First-principles data

| compound | space group | system | functional | remark | result | experimental value |
|---|---|---|---|---|---|---|
| trigonal palladium telluride PdTe2 | #164 | - | optB88-vdW | - | second-order elastic constant C33 56.11 GPa; second-order elastic constant C44 16.68 GPa; Poisson's ratio ν_H in the Hill approximation 0.311; longitudinal wave velocity of the polycrystalline aggregate 3.275 km/s; speed of sound (shear waves, polycrystal) 1.715 km/s; Debye temperature from elastic wave velocities 191.5 K | Debye temperature = 207 K (CdI2-type 1T, single crystal, calorimetric, specific heat) |
| Ti2CO | P4/mmm | - | RPA@r2SCAN | - | formation energy per atom -1.80 eV atom⁻¹ | - |
| PbSeS | P2/m | 1 + 1 superlattice | DFT-PBEsol | - | energy at which optical absorption first reaches 10 per micrometre 0.831 eV; optical reflectance for 589 nm light 36.96 %; index of refraction n for 589 nm light 3.633; extinction coefficient at 589 nm 1.260; index of refraction n for 193 nm light 1.382; extinction coefficient at 193 nm 1.881 | - |
| monoclinic intermetallic VPdIr2Pt2 | #12 | superlattice period 1 + 1 | DFT-PBEsol | - | theoretical band gap E_g 0.00 eV | - |
| L10 NiFe | #123 | - | hybrid DFT (HSE06) | - | net spin moment 1.89 μ_B/atom | Fe0.5Ni0.5 (alloy, Fm-3m): saturation moment per atom = 1.56 μB (single crystal, 300 K, disordered, volume magnetization) |
| orthorhombic Zr2Mn2Co2SnPb | #31 | superlattice period 2 + 2 | DFT-PBEsol | - | D(E) averaged from about 0.4 eV below to about 0.4 eV above E_F 1.086 states/eV per atom; spin polarization near E_F -17.46 %; largest atomic spin magnetic moment 2.543 μ_B | - |
| cubic perovskite LaAlO3 | - | - | GW (G0W0 from PBE) | - | theoretical band gap E_g 4.74 eV | LaAlO3 (R-3c): band gap = 5.6 eV (single crystal, optical measurement) |
| hexagonal intermetallic ZrAuGa | #194 | - | LAK | - | D(E) averaged from about 0.4 eV below to about 0.4 eV above E_F 0.637 states/eV per atom | - |
| Ti6NiPt | F4132 | 2 + 2 superlattice | DFT (r2SCAN) | - | ρ 7.282 g cm⁻³; avg. NN distance r_NN 2.563 Å; lattice constant a 9.956 Å; Pt–neighbour distance averaged over the 12 closest atoms 2.797 Å; Ni–neighbour distance averaged over the 12 closest atoms 2.768 Å | - |
| TaMo2 | Fd-3m | - | EAM (force field) | - | cell volume per atom 17.3 Å³ per atom | - |
| orthorhombic intermetallic Nb10CuAg | #65 | superlattice period 1 + 1 | DFT (LDA) | - | theoretical band gap E_g 0.00 eV | - |
| tetragonal intermetallic Pt3Rh3Mg4In2 | #123 | superlattice period 1 + 1 | DFT (r2SCAN) | doubtful | D(E) averaged from about 0.4 eV below to about 0.4 eV above E_F 0.250 states/eV per atom | - |
| LaScPd2InGa | P2/c | 2 + 2 superlattice | DFT-PBEsol | - | cell volume per atom 20.5 Å³ per atom | - |
| orthorhombic ZrSnGe2O8 | #65 | superlattice period 1 + 1 | DFT-PBEsol | - | cell volume per atom 11.0 Å³ per atom | - |
| orthorhombic Fe2CuCo2NiCdGa | #25 | superlattice period 1 + 1 | SevenNet-l3i5 (machine-learned potential) | - | Debye temperature from elastic wave velocities 337.7 K | - |
| YCo2Ge | Cmcm | - | DFT-PBEsol | - | formation energy per atom -0.51 eV atom⁻¹ | - |